First-principles data

[HISS] NbNiPt (space group #28): DOS within ~0.4 eV of EF = 0.530 states/eV per atom, spin polarisation near the Fermi level = 8.67 %, largest local magnetic moment (spin contribution) = 0.941 Bohr magnetons
[PET-OMAD-S+D3(BJ) (machine-learned potential)] C2H12B2N2 (space group #14), 4 GPa: volume per atom = 5.8 Å³ per atom [measured: C2H12B2N2 (P21/c) at ambient pressure: volume 7.55 Å³/atom (100 K, diffraction)]
[MVS] MgO (space group R3m): computed smallest direct gap = 4.600 eV [measured: MgO (Fm-3m): band gap 7.8 eV]
[PET-MAD-S 1.6 (machine-learned potential)] Pt5NiPdSi2 (space group #119), (001)-plane biaxial strain: -0.5%: ΔE vs. the undeformed cell = 0.599 meV/atom, mean in-plane stress σ∥ (positive = tensile) = -1.264 GPa
[r²SCAN+D3(BJ)] Ba2SrI6 (space group #189): formation energy from the elements = -2.31 eV/atom
[mTASK] Rb2SiH6 (space group #225), -3% biaxial strain in (111), no Poisson relaxation: computed smallest direct gap = 7.185 eV
[BEEF-vdW] FeRhNi4 (space group #38), (001)-plane biaxial strain: +1%: net magnetic moment μ = 1.05 μB per atom
[GGA-PBEsol] CaGaPb (space group #194): volume per atom = 25.9 Å³ per atom
[PET-MAD-S 1.6 (machine-learned potential)] Cd3Zn2S2Te3 (space group Imm2): volume per atom = 28.2 Å³ per atom
[GGA-PBEsol] ordered Sn0.5Si2.5N4 (space group #82): elastic stiffness constant C13 = 188.1 GPa, elastic stiffness constant C33 = 308.7 GPa, elastic stiffness constant C44 = 158.4 GPa, νH = 0.289, Vickers hardness HV from an empirical formula = 17.36 GPa, vL (polycrystal) = 9.590 km/s
[HSE06+D3(BJ)] Pt3TiTeSe7 (space group #8): computed band gap = 0.00 eV
[PET-OMAD-S+D3(BJ) (machine-learned potential)] tausonite (SrTiO3), [001]–[110] shear strain: +1.5%: ΔE vs. the undeformed cell = 0.947 meV/atom, shearing stress = 1.738 GPa
[PET-MAD-S 1.6 (machine-learned potential)] ordered Ti2Ru3BiSb0.5As0.5 (space group #8), -3% biaxial strain in (001), no Poisson relaxation: ΔE vs. the undeformed cell = 41.91 meV/atom, mean in-plane stress σ∥ (positive = tensile) = -14.15 GPa
[optPBE-vdW] V3MnGa2C2 (space group #164), P-3m1 ordering, 0% unlike pairs: DOS within ~0.4 eV of EF = 0.579 states/eV per atom, spin polarisation near the Fermi level = -6.88 %, largest local magnetic moment (spin contribution) = 2.275 Bohr magnetons
[LAK] ordered Ba0.5Sr0.5Sc2O4 (space group #162): formation energy from the elements = -3.50 eV/atom
[PBEsol+DMFT] CoGe (space group #191): maximum dynamically screened moment of a d shell in the paramagnetic state = 0.110 Bohr magnetons, largest unscreened (instantaneous) d-shell local moment = 1.371 Bohr magnetons, quasiparticle mass enhancement = 1.276
[EAM (force field)] TiCu5 (space group #216), +1.5% uniaxial deformation along [110]: ΔE vs. the undeformed cell = 1.179 meV/atom, stress along the uniaxial loading direction (positive for tension) = 1.838 GPa
[WC] GdPdSn2 (space group #129): DOS within ~0.2 eV of EF = 0.531 states/eV per atom, spin polarisation near the Fermi level = -6.56 %, largest local magnetic moment (spin contribution) = 7.195 Bohr magnetons
[GGA-PBEsol] ordered LiAl0.5Ga0.5Se2 (space group #82): electron band mass = 0.26 m_e
[MACE-MPA-0 (machine-learned potential)] TiTa3C3Si (space group R3m): incompressibility = 208 GPa
[LDA] AgCu7 (space group #187) (remark: doubtful: it includes the strain energy of another functional's geometry): formation energy from the elements = 0.33 eV/atom
[r²SCAN] Co3Pd5 (space group #10) (remark: not the ground state): net magnetic moment μ = 0.00 μB per atom
[r²SCAN] Nb3Ru4In (space group R-3m), +1.5% biaxial strain in the (0001) plane, other dimensions held: computed band gap = 0.00 eV
[GGA-PBEsol] Hf4TiAl3 (space group #69), (001)-plane biaxial strain: +1.5%: volume per atom = 18.8 Å³ per atom